Computed values

GGA-PBEsol gives Co₅Nb₄Sb₅ [I-4, No. 82] a calculated widest band gap in the vicinity of the Fermi level of 1.054 eV and a calculated occupied-unoccupied gap of 1.054 eV.
DD-r2SCANH predicts that bismuth substituting for sulfur in GdCsS₂ [P6₃/mmc, No. 194] (on 1 of 16 sublattice sites) (remark: doubtful) has a calculated widest band gap in the vicinity of the Fermi level of 0.882 eV and a total spin magnetic moment of the cell of 55 μB.
GAM gives PtTl₂Cl₅Br [I4mm, No. 107] a calculated widest band gap in the vicinity of the Fermi level of 1.566 eV and a calculated occupied-unoccupied gap of 1.566 eV.
HSE06+D3(BJ) predicts that a neutral zirconium vacancy in ZrI₄ [C2/c, No. 15] (40-site supercell) has a calculated widest band gap in the vicinity of the Fermi level of 1.728 eV and a calculated occupied-unoccupied gap of 1.728 eV.
DD-r2SCANH predicts that Cl substituting for O (site 2 of 4) in UI2O8 [P21/c] (1 in 32) (remark: doubtful) has a calculated widest band gap in the vicinity of the Fermi level of 3.606 eV.
M06-HF predicts that BaSi4O9 [P-6c2] has a calculated widest band gap in the vicinity of the Fermi level of 12.50 eV and a calculated occupied-unoccupied gap of 12.50 eV.
DFT-LDA gives zinc substituting for copper in InCuSiTe₄ [I-4, No. 82] (on 1 of 5 sublattice sites) a calculated widest band gap in the vicinity of the Fermi level of 0.789 eV and a calculated occupied-unoccupied gap of 0.000 eV.
SCAN+rVV10 gives mercury substituting for aluminum in titanite-type TaAlCaO₅ (on 1 of 4 sublattice sites) a calculated widest band gap in the vicinity of the Fermi level of 2.938 eV and a calculated occupied-unoccupied gap of 0.440 eV.
HSE06 hybrid DFT gives a neutral Mg-on-Ti antisite in SrMg2Ti2O7 [Imm2] (24-atom cell) a calculated widest band gap in the vicinity of the Fermi level of 1.984 eV, a calculated occupied-unoccupied gap of 0.000 eV, a total spin magnetic moment of the cell of 2 μB and a highest spin moment of any atom of 0.660 μB.
HSE06 hybrid DFT gives a neutral interstitial hydrogen atom in UBaSi₂O₈ [Cmcm, No. 63] (24-site supercell) a calculated widest band gap in the vicinity of the Fermi level of 3.600 eV, a calculated occupied-unoccupied gap of 3.600 eV and a total spin magnetic moment of the cell of 1 μB.
GGA-PBEsol gives palladium substituting for zinc in ilmenite-type ZnGeO₃ [R-3, No. 148] (on 1 of 8 sublattice sites) a calculated widest band gap in the vicinity of the Fermi level of 0.795 eV and a calculated occupied-unoccupied gap of 0.795 eV.
r2SCAN+rVV10 predicts that a neutral silicon vacancy in Cr₂Si₂O₇ [C2/m, No. 12] (33-site supercell) (remark: not the ground state; doubtful) has a calculated widest band gap in the vicinity of the Fermi level of 0.525 eV.
HSE06 hybrid DFT gives a neutral S vacancy (site 3 of 3) in Cd4S3Se [Pm] (32-atom cell) a calculated widest band gap in the vicinity of the Fermi level of 2.146 eV and a calculated occupied-unoccupied gap of 2.146 eV.
As measured, unstrained Ga2PAs (alloy, F-43m) has a band gap of 2.0 eV (300 K). r2SCAN meta-GGA predicts that CuAu-ordered Ga2PAs [P-4m2] (under +1% of biaxial strain in the (001) plane) has a calculated widest band gap in the vicinity of the Fermi level of 1.450 eV and a calculated occupied-unoccupied gap of 1.450 eV.
B3PW91 predicts that ordered In₀.₅Ga₀.₂₅Al₀.₂₅N [P-42m, No. 111] has a calculated widest band gap in the vicinity of the Fermi level of 2.229 eV and a calculated occupied-unoccupied gap of 2.229 eV.
WC predicts that a neutral selenium vacancy (site 2 of 4) in ordered Cd₀.₈Zn₀.₂Se₀.₈Te₀.₂ [Cm, No. 8] (30-site supercell) has a calculated widest band gap in the vicinity of the Fermi level of 0.934 eV and a calculated occupied-unoccupied gap of 0.934 eV.
r2SCAN+D3(BJ) gives a neutral O vacancy (site 2 of 4) in LiScAs2O7 [C2] (33-atom cell) a calculated widest band gap in the vicinity of the Fermi level of 4.057 eV and a calculated occupied-unoccupied gap of 4.057 eV.
r2SCAN50 predicts that a neutral sulfur vacancy (site 1 of 4) in GeSb₄S₇ [P-3m1, No. 164] (36-site supercell) has a calculated widest band gap in the vicinity of the Fermi level of 2.757 eV and a calculated occupied-unoccupied gap of 2.757 eV.
HISS predicts that a neutral interstitial oxygen atom in SnTi₂HfS₈ [P3m1, No. 156] (36-site supercell) (remark: doubtful: the cells may differ in a second way, such as a distortion that only some of them made, so their differences needn't come from the stated change) has a calculated widest band gap in the vicinity of the Fermi level of 1.808 eV and a calculated occupied-unoccupied gap of 1.808 eV.
HISS gives germanium substituting for nickel in trirutile Ta₂NiO₆ (on 1 of 4 sublattice sites) a calculated widest band gap in the vicinity of the Fermi level of 2.122 eV, a calculated occupied-unoccupied gap of 2.113 eV, a total spin magnetic moment of the cell of 6 μB and a highest spin moment of any atom of 1.786 μB.
DFT-LDA predicts that Al₂InAs₃ [Pmn2₁, No. 31] has a calculated widest band gap in the vicinity of the Fermi level of 0.646 eV and a calculated occupied-unoccupied gap of 0.646 eV.
Experimentally, undoped SnCs2Cl6 (vacancy-ordered double perovskite, Fm-3m) has a band gap of 3.9 eV. GGA-PBEsol gives the neutral tin self-interstitial in SnCs₂Cl₆ [P-3m1, No. 164] (27-site supercell) a calculated widest band gap in the vicinity of the Fermi level of 1.568 eV and a calculated occupied-unoccupied gap of 1.568 eV.
r2SCAN meta-GGA predicts that a neutral N vacancy (3-fold site) in SrGeN2 [P21/c] (32-atom cell) has a calculated widest band gap in the vicinity of the Fermi level of 1.209 eV and a calculated occupied-unoccupied gap of 0.609 eV.
In experiments on undoped BaZrO3 (cubic perovskite, Pm-3m), the band gap is 5.3 eV. vdW-DF3-opt1 gives Si substituting for O in cubic BaZrO3 [Pm-3m] (16.7% Si) a calculated widest band gap in the vicinity of the Fermi level of 0.251 eV and a calculated occupied-unoccupied gap of 0.000 eV.